Computed values

Calculations on Sn2Ge2TeSe3 in Cm with WC yield a theoretical bandgap of 0.31 eV.
As measured, ThOSe (P4/nmm) has a band gap of 1.65 eV (single crystal, single-crystal optical absorption). With HSE06 hybrid DFT, we obtain for tetragonal ThOSe in P4/nmm a theoretical bandgap of 1.51 eV.
With HSE06 hybrid DFT, we obtain for a (11-20)-oriented rhombohedral BaNiSn2 surface in R-3m (8.7 Å film) a theoretical bandgap of 0.00 eV.
Calculations on a (101)-oriented tetragonal CoNi4 surface in I4/m (8.8 Å film) with HSE06 hybrid DFT yield a theoretical bandgap of 0.00 eV.
Calculations on Cu2PbS2Se in Cm with TM yield a theoretical bandgap of 0.00 eV.
With HSE06 hybrid DFT, we obtain for the (010) surface of Ba6PtAs2 in C2/m (9.2 Å film) a theoretical bandgap of 0.00 eV.
With r2SCAN meta-GGA, we obtain for the (11-20) surface of Co3Pd3Ni in R3m (5.2 Å film) a theoretical bandgap of 0.00 eV.
Measurements on bulk AgGaO2 (Pna21) find a band gap of 2.2 eV (powder). Calculations on a (100)-oriented beta-AgGaO2 surface (10.9 Å film) with HSE06 hybrid DFT yield a theoretical bandgap of 1.51 eV.
With HSE03+SOC, we obtain for ZnInGa in C2/m a theoretical bandgap of 0.00 eV.
Calculations on monoclinic Ge2Bi2Se5 in Cm with DFT (PBEsol) yield a theoretical bandgap of 0.28 eV.
With HSE06 hybrid DFT, we obtain for ZrTa5Mo6 in Immm a theoretical bandgap of 0.00 eV.
In experiments on VB (Cmcm), the band gap is 0 eV (metallic, no gap). With MS-PBEl, we obtain for tetragonal VB in I4_1/amd a theoretical bandgap of 0.00 eV.